DFT results

monoclinic zirconium molybdenum telluride (ZrMoTe4) (P21/m, No. 11), tantalum substitutional on zirconium, x_Ta = 25% | rVV10 | lattice constant a: 6.568 Å | lattice constant b: 3.719 Å | lattice constant c: 14.15 Å | mean distance from the doped site to its 6 nearest neighbours: 2.849 Å | change in volume per atom: -1.091 %
trigonal HfMoCN (P3m1, No. 156) | PBE | lowest optical phonon at the zone centre (negative if imaginary): 135.2 cm⁻¹
SnSi3O8 (C2), neutral Si interstitial, 24-atom cell, from the pure elements | PBE (remark: doubtful: it includes the strain energy of another functional's geometry) | formation energy: 0.71 eV
tetragonal YTeF(100) surface (P4/nmm, No. 129), 6.1-Å-thick slab | LDA | electron affinity: 3.15 eV
SnGeSi6O16 (C2), neutral O vacancy (site 4 of 8), 24-atom cell, from the pure elements | LDA (remark: doubtful: it includes the strain energy of another functional's geometry) | formation energy: 3.79 eV
orthorhombic ordered In0.5Ga0.5P(100) surface (Pmn21, No. 31), 8.0-Å-thick slab | PBE+D3(BJ) | electron affinity: 3.95 eV
θ-alumina, neutral oxygen vacancy (site 2 of 3), 30-atom cell, Al-rich growth conditions | PET-OMat-S (machine-learned potential) | formation energy: 1.12 eV
monoclinic tantalum tungsten sulfide (TaW3S8) (Cm, No. 8) | PET-MAD-S 1.6 (machine-learned potential) (remark: doubtful: it includes the strain energy of another functional's geometry) | formation energy: -1.01 eV/atom
tetragonal silver indium selenide(100) surface (P4/nmm, No. 129), 7.9-Å-thick slab | r²SCAN (remark: doubtful: it includes the strain energy of another functional's geometry) | surface energy: 0.35 J/m2
rhombohedral scandium niobium cobalt antimonide (ScNbCo2Sb2) (R3m, No. 160), (11-20) face, 6.3-Å-thick slab | LDA | theoretical band gap: 0.00 eV
triclinic ordered Sn0.375Si0.375Ge0.25 (P1, No. 1) | SCAN (remark: doubtful: it includes the strain energy of another functional's geometry) | energy of mixing from Sn3Ge5 and Sn3Si5 in the R3 structure: 10.94 meV/atom
BeZnS2 (R3m), (11-20) surface, 5.4 Å film | PBE | ionization potential: 6.26 eV
TaMoCN (P3m1), (11-20) surface, 5.9 Å film | r²SCAN | density of states within about 0.2 eV of the Fermi level: 0.361 states/eV per atom
tetragonal aluminum tantalate(110) surface (I41md, No. 109), 4.6-Å-thick slab | PBE | mean distance to the nearest neighbour: 1.849 Å | distance between the film's outermost nuclei: 4.255 Å | shortest distance between two atoms: 1.830 Å
cubic BaSrScTaO6 (F-43m, No. 216) | HSE06 | theoretical band gap: 4.68 eV
monoclinic zinc metastannate(100) surface (C2/m, No. 12), 6.3-Å-thick slab | PBE | ionization potential: 6.22 eV
orthorhombic titanium nickel silicide (TiNiSi2) (Pmn21, No. 31) | PBEsol | density of states within about 0.2 eV of the Fermi level: 0.356 states/eV per atom
chalcopyrite copper gallium diselenide(110) surface, 6.0-Å-thick slab | r²SCAN+D3(BJ) | surface energy: 0.56 J/m2
CdBr2, Ga substituting for Cd in a sheet, 1 in 12 | PBE | net spin moment of the cell: 1 μB | largest spin moment on one atom: 0.325 μB
monoclinic hafnium zirconium tantalum selenide (Hf2ZrTaSe8) (C2/m, No. 12), sheet, thickness of 2 layers | PBE+D3(BJ) | work function: 5.03 eV
orthorhombic ordered Zr0.5Ti0.5O2 (Pmma, No. 51) | LDA | theoretical widest gap near the Fermi level: 2.007 eV | theoretical gap between filled and empty levels: 2.007 eV [measured: Zr0.5Ti0.5O2 (alloy, Pbcn): band gap 3.65 eV (diffuse reflectance at room temperature)]
rhombohedral ScSbSeTe2 (R3m, No. 160) | PBE+D3(BJ) (remark: doubtful) | density of states within about 0.2 eV of the Fermi level: 0.020 states/eV per atom
double perovskite MgLa2TiO6(010) surface, 5.6-Å-thick slab | PBEsol | electron affinity: 1.94 eV
monoclinic SnSi2N4 (Pm, No. 6) | PET-MAD-S 1.6 (machine-learned potential) | shear modulus (Hill average): 79.93 GPa | Young's modulus (Hill average): 204.5 GPa | highest zone-centre vibration of the computed cell: 1015 cm⁻¹ | Poisson's ratio (Hill average): 0.279 | Vickers hardness (empirical estimate): 12.07 GPa | longitudinal speed of sound in a polycrystal: 7.584 km/s